Crystal	Space group	Method	Atomic volume [A^3/atom]	measured
alpha-SnO	P4/nmm	PBE+D3	19	volume 18.13 Å³/atom (296 K, diffraction)